formula & space group & case & functional & remark & result & measured \\
\hline
NaSrIrH$_{6}$ & F$\bar{4}$3m & - & r2SCAN meta-GGA & - & lowest zone-center optical phonon frequency (negative if imaginary) 132.6 cm-1; direction-averaged optical dielectric constant 3.472; n$_{∞}$ (orientational average) 1.863; birefringence Δn (n$_{e}$ − n$_{o}$) 0.000 & - \\
CsMgAgS$_{2}$ & Cmme & biaxially strained by +3% in the (010) plane, cell otherwise fixed & DFT (PBEsol) & - & lowest zone-center optical phonon frequency (negative if imaginary) 22.04 cm-1 & - \\
ZnVAlO4 & Imma & - & DFT (PBEsol) & - & bulk modulus B$_{0}$ 198 GPa & - \\
NaRa$_{2}$O$_{6}$Br & Fm$\bar{3}$m & - & HSE06 hybrid DFT & doubtful & orientationally averaged effective hole mass (harmonic average) 2.926 m₀ & - \\
Mg$_{2}$CoZn$_{2}$In & C2/m & - & HSE06 hybrid DFT & - & average volume per atom 16.9 Å^3/atom & - \\
NiSi & Imma & fixed NiAl cell & DFT (PBEsol) & - & theoretical band-gap energy 0.00 eV & unstrained NiSi (Pnma): band gap 0 eV (a metal, no gap) \\
InAl$_{2}$PAs$_{2}$ & I$\bar{4}$m2 & -3% strain along [110], no Poisson relaxation & DFT-LDA & - & strain energy per atom 7.545 meV per atom; uniaxial stress (+ tensile, − compressive) -3.409 GPa & - \\
BAlAs$_{2}$ & Pmm2 & biaxially strained by +3% in the (001) plane, cell otherwise fixed & DFT (PBEsol) & doubtful: the gap is so narrow that the bands may be crossed or inverted & theoretical band-gap energy 0.09 eV & - \\